DFT results

| crystal | symmetry | case | theory | remark | result | experiment |
|---|---|---|---|---|---|---|
| DyPtAu | P-62m | - | r2SCAN meta-GGA | - | G 30 GPa; modulus of elasticity in tension 84 GPa | - |
| Zr$_4$N$_5$ | #63 | - | r2SCAN meta-GGA | - | ΔE$_f$ -1.8 eV/atom | - |
| ZrWS$_5$ | #63 | - | r²SCAN+rVV10 | - | magnetic moment 0.0 μ_B/atom | - |
| Ni$_2$WO$_6$ | #15 | - | r²SCAN+U | - | ΔE$_f$ -1.3 eV/atom | - |
| GaO (gallium monoxide) | #58 | - | HSE06 hybrid DFT | - | theoretical band gap 3.4 eV | - |
| pyrochlore Cd$_2$Ru$_2$O$_7$ | - | - | r2SCAN meta-GGA | - | G 90 GPa; modulus of elasticity in tension 231 GPa | - |
| Bi4Fe2O9 | R3 | - | r²SCAN+rVV10 | - | ΔE$_f$ -1.4 eV/atom | - |
| Mg3Ti3O8 | C2/c | transition: Néel | HSE06 fit to orders | - | Curie-Weiss temperature from HSE06 energy mapping -2 K | - |
| TiVMn4Al2 | P4/mmm | - | r2SCAN meta-GGA | - | compression modulus 85 GPa | - |
| AlPO4 | Pnma | - | r2SCAN meta-GGA | - | theoretical direct gap E$_g$^dir 6.57 eV | - |
| InHf$_3$N$_5$ | #194 | - | r2SCAN meta-GGA | - | ΔE$_f$ -1.2 eV/atom | - |
| Zn$_4$SnGe$_4$As$_6$Te | #216 | - | r2SCAN meta-GGA | - | G 39 GPa; modulus of elasticity in tension 97 GPa | - |
| Fe$_4$CoPd$_6$Pt$_7$ | #25 | - | r²SCAN with spin-orbit coupling in second variation | - | orbital moment m$_L$ of the most magnetic atom calculated with r²SCAN 0.061 μ_B | - |
| Mn$_2$InC | #194 | - | r2SCAN meta-GGA | - | G 91 GPa; modulus of elasticity in tension 222 GPa | - |
| Fe$_3$Rh$_4$ | #148 | - | r2SCAN meta-GGA | - | compression modulus 218 GPa | - |
| Ba$_2$GaO$_3$ | #186 | - | r2SCAN meta-GGA | - | ΔE$_f$ -2.5 eV/atom | - |
| Sc$_4$Mn$_2$CH | #227 | spin-unpolarized | r2SCAN meta-GGA | - | V/N 15 Å^3/atom | - |
| ZnSiP$_2$ (zinc silicon phosphide) | #115 | spin-unpolarized | r²SCAN+rVV10 | - | mass density 3.45 g/cm3; cohesion energy 3.75 eV/atom | ZnSiP2 (I-42d): density 3.39 g/cm³ (X-ray) |
| Gd$_2$MgO$_4$ | #164 | - | r2SCAN meta-GGA | - | ΔE$_f$ -3.4 eV/atom | - |
| MnV$_{11}$N$_6$ | #8 | - | r2SCAN meta-GGA | - | V/N 10 Å^3/atom | - |
| Sr2YSnN3 | P63mc | - | r2SCAN meta-GGA | - | magnetic moment 0.0 μ_B/atom | - |
| Cu2Se3 | Pnma | - | r²SCAN+rVV10 | - | magnetic moment 0.0 μ_B/atom | - |
| LiMnP | R-3m | - | r²SCANh | - | V/N 17 Å^3/atom | - |
| Y$_3$SiN$_4$F(0001) surface | #186 | - | r2SCAN meta-GGA | may be polar | surface energy σ 1.4 J/m^2 | - |
| Na$_3$AcBi$_2$Se$_6$ | #12 | light: 520, lifetime: 1, gap: HSE06, bands: semilocal | HSE06, with r²SCAN's spin-orbit correction | - | theoretical energy gap of the cell's light-absorbing material 1.95 eV | - |
| CaCrSb | #62 | - | r²SCAN+rVV10 | - | largest atomic magnetic moment 3.88 μ_B; magnetic polarization J 0.00 T; energy change from FM to the most stable non-FM ordering -195 meV per magnetic atom | - |
| Zn2GeO3 | C2/c | - | r2SCAN meta-GGA | - | V/N 14 Å^3/atom | - |
| Co$_2$NbTe$_6$ | #12 | - | r²SCAN+rVV10 | - | mass density 7.16 g/cm3; E$_{compound}$ − E$_{competing}$ phases 51 meV/atom; cohesion energy 3.79 eV/atom; density of states at the Fermi level 0.19 per eV per atom | - |
| Cu$_3$(PO$_4$)$_2$ (copper(II) phosphate) | #2 | - | r²SCAN+rVV10 | - | largest atomic magnetic moment 0.70 μ_B; magnetic polarization J 0.00 T; energy change from FM to the most stable non-FM ordering -15 meV per magnetic atom | ordered moment 0.68 μB (for Cu) |
| YNiO$_3$ (yttrium nickelate) | #14 | - | r²SCAN+U | - | largest atomic magnetic moment 1.48 μ_B; magnetic polarization J 0.22 T; energy change from FM to the most stable non-FM ordering 29 meV per magnetic atom | ordered moment 1.4 μB (monoclinic distorted perovskite, insulating state, powder, for Ni) |
| Ir2AsO5 | Immm | - | r²SCAN+rVV10 | - | V/N 10 Å^3/atom | - |
| Sr$_2$AuSb | #225 | - | r²SCAN+rVV10 | - | magnetic moment 0.0 μ_B/atom | - |